First-principles data

Al$_{6}$Sb$_{5}$As in Pm was studied in HSE, where its computed direct gap E$_{g}$,dir equals 1.440 eV.
Within GGA-PBE, Ta$_{4}$CN in P31m (remark: doubtful: it includes the strain energy of another functional's geometry) is found to have a ΔH$_{f}$ of -0.8 eV atom⁻¹.
tetragonal neodymium iron oxide Nd₂FeO₄ in I4/mmm was studied in HSEsol, where its largest local magnetic moment (spin contribution) equals 3.268 Bohr magnetons.
SnCdHf$_{4}$C$_{2}$ in P$\bar{6}$m2 was studied in GGA-PBE, where its cell volume per atom equals 18 Å^3/atom.
Within optB88-vdW, NaF in F$\bar{4}$3m is found to have a cell volume per atom of 17 Å^3/atom. In experiments on NaF (Fm-3m), the volume is 12.49 Å³/atom (341 K, diffraction).
TiCuCaO$_{4}$ in I4mm was studied in SevenNet-0 (machine-learned potential), where its cell volume per atom equals 11 Å^3/atom.
Within r²SCAN+rVV10, sudovikovite (PtSe$_{2}$) is found to have a cell volume per atom of 21 Å^3/atom. Experimentally, it has a volume of 20.18 Å³/atom (diffraction).
Within PW91, ZnIr$_{3}$N in Pm$\bar{3}$m is found to have a N(E) within ~0.2 eV of E$_{F}$ of 0.776 states/eV per atom.
Within GGA-PBEsol, SnCu in P4/mmm is found to have a N(E) within ~0.2 eV of E$_{F}$ of 0.388 states/eV per atom.
Sc3AlN4 in Pm (-2% biaxial strain in the (010) plane) was studied in SevenNet-l3i5 (machine-learned potential) (remark: doubtful), where its energy difference ΔE with respect to the unstrained lattice equals 4.305 meV per atom and its average in-plane stress (tensile positive) equals -2.466 GPa.
Mo$_{3}$C in Cmcm (at p = 6 GPa) was studied in r²SCAN+rVV10, where its cell volume per atom equals 12 Å^3/atom.
Within GGA-PBEsol, PbCaNb2O6 in P4/mmm is found to have a N(E) within ~0.2 eV of E$_{F}$ of 0.330 states/eV per atom.
Ni2MgSn in Fm-3m was studied in MACE-MPA-0 (machine-learned potential), where its Hill shear modulus equals 47.55 GPa, its Hill Young's modulus E$_{H}$ equals 125.6 GPa, its elastic constant C$_{11}$ equals 147.2 GPa, its elastic constant C$_{12}$ equals 101.6 GPa, its elastic constant C$_{44}$ equals 77.43 GPa and its Poisson's ratio from the Hill-averaged bulk and shear moduli equals 0.321.
ordered In$_{0.5}$Al$_{0.5}$P$_{0.5}$Sb$_{0.5}$ in Pmm2 was studied in GGA-PBE, where its crystal density equals 4.373 g/cm3, its average nearest-neighbor distance ⟨d$_{NN}$⟩ equals 2.550 Å, its unit cell dimension a equals 4.245 Å, its b equals 4.321 Å, its cell length c equals 6.097 Å and its ⟨d⟩ from the Al site to its 4 NNs equals 2.561 Å.
Within r²SCAN, 2H-SiC in P63mc (started as wurtzite) (remark: doubtful: it includes the strain energy of another functional's geometry) is found to have a ΔH$_{f}$ of -0.4 eV atom⁻¹. Experiment gives SiC (3C, F-43m) a formation enthalpy of -62.7 kJ/mol (298 K).
Within GGA-PBE, cubic InAgCs$_{2}$Cl$_{6}$ is found to have a computed E$_{g}$ of 1.0 eV.
Ga$_{2}$InSb$_{3}$ in Imm2 (at p = 1 GPa) was studied in TPSS (remark: doubtful: the gap is so narrow that the bands may be crossed or inverted), where its computed direct gap E$_{g}$,dir equals 0.096 eV.
ordered Ge$_{0.75}$Si$_{0.25}$ in P6$_{3}$mc was studied in r²SCAN, where its computed direct gap E$_{g}$,dir equals 0.348 eV.
BiIn in R$\bar{3}$m was studied in PET-OMat-S (machine-learned potential), where its relative total energy (F$\bar{4}$3m phase taken as zero) equals 30.60 meV per atom.
BN in P$\bar{6}$m2 (-2.4% biaxial strain parallel to (0001)) was studied in GW (G0W0@PBE), where its computed direct gap E$_{g}$,dir equals 6.366 eV. Experimentally, BN (hexagonal layered, P63/mmc) has a smallest direct gap of 6.36 eV (film, 300 K, photocurrent excitation spectroscopy).
Nb$_{3}$Ti$_{2}$N$_{5}$ in P$\bar{6}$m2 (-0.8% biaxial strain parallel to (0001)) was studied in DFT-LDA, where its strain along the (0001) plane normal equals 0.272 %.
ordered Sn$_{0.5}$Ge$_{0.5}$S$_{0.5}$Se$_{0.5}$ in P2$_{1}$/m (-0.5% biaxial strain parallel to (001)) was studied in rev-vdW-DF2, where its cell volume per atom equals 24 Å^3/atom.
Within GGA-PBEsol, GeTiO$_{2}$Se in Pmm2 (remark: doubtful: the gap is so narrow that the bands may be inverted) is found to have a harmonic average of the effective mass of holes over crystal directions of 0.115 m₀.
Pb3ZnS2Se2 in P3m1 was studied in DFT-LDA, where its CBM effective mass equals 0.47 m₀.
Within PET-MAD-S 1.6 (machine-learned potential), GeTiO$_{4}$ in P6$_{3}$mc is found to have a cell volume per atom of 22 Å^3/atom.
Pd$_{2}$CoHf$_{3}$Ge$_{3}$ in Amm2 (applied [010]–[100] shear of +0.75%) was studied in r²SCAN, where its N(E) within ~0.2 eV of E$_{F}$ equals 0.555 states/eV per atom.
Within GFN1-xTB (tight binding), ordered GaAs$_{0.75}$Sb$_{0.25}$ in Cm is found to have a cell volume per atom of 25 Å^3/atom.
Within PBE+SOC, rock-salt PbTe (+2.4% strain along [001], no Poisson relaxation) is found to have a computed E$_{g}$ of 0.2 eV. As measured, unstrained PbTe (Fm-3m) has a band gap of 0.3 eV (298 K).
Within HSE, ordered Mg$_{0.2}$Hg$_{0.8}$S in I$\bar{4}$ (+1.5% [110] uniaxial strain) is found to have a computed direct gap E$_{g}$,dir of 1.135 eV.
Within DFT-LDA, ReMoTe$_{4}$ in P$\bar{6}$m2 is found to have a density of states at the Fermi level of 0.670 states/eV per atom, a largest local magnetic moment (spin contribution) of 0.000 Bohr magnetons and a spin polarization near the Fermi level of 13.87 %.
SnTiS4 in P3m1 was studied in r²SCAN, where its CBM effective mass equals 0.90 m₀.
SnTe in P63/mmc (started as wurtzite) was studied in AM05 (remark: doubtful: it includes the strain energy of another functional's geometry), where its ΔE relative to the B1 phase equals 139.4 meV per atom.